DFT results

ZnCdSeTe [Pmm2], +2% uniaxial strain along [010] | PET-OMat-S (machine-learned potential) | atomic volume 29.9 Å^3/atom
tetragonal Mg₄As₂Te [P4/mmm] | MACE-MPA-0 (machine-learned potential) | bulk modulus K 46 GPa
hexagonal ZnSe | r²SCAN | atomic volume 22.6 Å^3/atom; vs observed: volume 22.39 Å³/atom (diffraction)
monoclinic Ta₃PtSi₄ [Pm] | GGA-PBEsol | mean distance between the tantalum site and the 7 closest atoms 2.698 angstrom